Computed values

Formula, Space group, Case, Method, Remark, Result, lab value
SnGeO2, Cmc21, at 3 GPa, HSE06@PBE, -, theoretical band gap 2.0 eV, -
Ba₂PVO₆, P4/mmm, -, PBE, -, net moment 0.2 μB/atom, -
tetragonal tungsten trioxide, P4/ncc, at 4 gigapascals, PBEsol, -, change in volume -4.917 %, -
tantalum pentoxide, Pmm2, "under biaxial strain of +2% in the (001) plane, other dimensions fixed", PET-OMat-S (machine-learned potential), -, "energy relative to the unstrained cell 14.12 meV/atom; mean in-plane stress, positive in tension 8.835 GPa", -
6H-ZnS, P63mc, -1.5% uniaxial strain along [0001], PET-OMAD-S (machine-learned potential), -, volume 19 Å³/atom, "unstrained ZnS (10-layer polytype, P63mc): volume 19.76 Å³/atom (diffraction)"
BiInTe3, -, sheet, PBE+D3(BJ), -, theoretical smallest direct gap 0.966 eV, -
ZrPtS₂Te₂, -, two-dimensional (2D) nanosheet, r2SCAN, doubtful, work function 4.6 eV, -
Li8Se3O, Pm-3m, -, MACE-MPA-0 (machine-learned potential), doubtful: the cell is unstable against strain in DFT, elastic constant C11 71.54 GPa; elastic constant C12 10.32 GPa; elastic constant C44 -31.00 GPa, -
AuCuPd, P2/m, "[100], [010] shear strain component = +1.2%", PBEsol, -, mean distance to the nearest neighbour 2.588 Å; shortest distance from Au to its first shell of neighbours 2.675 Å; longest distance from Au to its first shell of neighbours 2.899 Å, -
Au₃Ag₂Sn, C2/m, +2.4% equibiaxial strain in (001), MACE-MPA-0 (machine-learned potential), -, volume 20 Å³/atom, -
iron selenide, -, two-dimensional (2D) nanosheet, PBE, doubtful, density of states within about 0.2 eV of the Fermi level 0.677 states/eV per atom, -
ordered In₀.₅Ga₀.₂₅Al₀.₂₅N, P3m1, -, PBE, -, bulk modulus 145 GPa, -
ordered Hf₀.₅Zr₀.₅O₂, Cmmm, +1.5% equibiaxial strain in (001), PET-OMat-S (machine-learned potential), -, volume 13 Å³/atom, -
rock-salt TiN, Fm-3m, -3% uniaxial strain along [001], PBEsol, without LO-TO splitting, top optical phonon 631 cm-1, -
ordered MnSe₀.₅Te₀.₅, P2/m, "ε_[001] = -1.5%, uniaxial", r2SCAN, -, longest distance from Se to its first shell of neighbours 2.834 Å; mean transverse strain 0.347 %, -
ordered Si₀.₅Ge₀.₅O₂, Pnc2, -, PBE, doubtful, hole mass (harmonic mean over directions) 0.960 m_e, -
C11b Cr2Al, I4/mmm, +1% uniaxial strain along [110], PBEsol, -, lowest optical phonon at the zone centre (negative if imaginary) 211.8 cm⁻¹, -
GeSc₄Te₇, P-3m1, +0.8% equibiaxial strain in (0001), PBE, -, theoretical smallest direct gap 0.990 eV, -
SrMgF4, Cmc21, +2% biaxial strain in the (001) plane, CHGNet 0.3.0 (machine-learned potential), -, "energy relative to the unstrained cell 2.578 meV/atom; mean in-plane stress, positive in tension 1.520 GPa", -
In4AlP2Sb3, R3m, -, PET-OMAD-S+D3(BJ) (machine-learned potential), -, lowest optical phonon at the zone centre (negative if imaginary) 21.25 cm⁻¹, -
rock-salt BaO, Fm-3m, -, PBE+D3, -, volume 22 Å³/atom, -
Pd₂NCl, P4₂, fixed Pd₂NBr cell, optB88-vdW, -, density of states within about 0.4 eV of the Fermi level 0.566 states/eV per atom, -
PbVO₂S, P4/mmm, at 9 gigapascals, MACE-MPA-0 (machine-learned potential), -, volume 15 Å³/atom, -
anatase-type zirconia, -, -, rigid-ion Morse (force field), -, volume 14 Å³/atom, ZrO2 (P21/c): volume 11.74 Å³/atom (diffraction)
Sr₂Cu₃O₄Cl₂, I4/mmm, -, MACE-MPA-0 (machine-learned potential), -, energy of formation -1.7 eV/atom, -
PdNi₃, C2/m, "ε_[001] = +1.6%, uniaxial", PBE, -, "density of states within about 0.2 eV of the Fermi level 1.677 states/eV per atom; spin polarisation near the Fermi level -78.80 %; largest spin moment on one atom 0.736 μB; energy relative to the unstrained cell 1.192 meV/atom; uniaxial stress, positive in tension 2.075 GPa", -
Cd₂BiCl, R3m, -, r2SCAN, -, density of states within about 0.2 eV of the Fermi level 0.196 states/eV per atom; mean Fermi velocity 3.863 10⁵ m/s, -
TiMoN₂, P-3m1, +1% equibiaxial strain in (0001), PBE, -, strain normal to the (0001) plane -0.460 %, -
K4P3Cl3, Cm, -, HSE06@PBE, -, theoretical band gap 2.7 eV, -
Cs₄Cr₂S₅, Cm, -, PBEsol, -, density 3.109 g/cm³; mean distance to the nearest neighbour 2.629 Å; lattice constant a 11.73 Å; lattice constant b 7.882 Å; lattice constant c 9.573 Å; β of the conventional cell 106.3 °, -
Ga2AlN3, P3m1, P3m1 order with 17% unlike pairs, PBE, -, theoretical band gap 2.2 eV, "Ga2AlN3 (alloy, P63mc): band gap 4.09 eV (film, photoluminescence peak)"
ZrW₅N₆, P-31m, "ε_[1-100] = +1%, uniaxial", PBE, -, mean transverse strain -0.287 %, -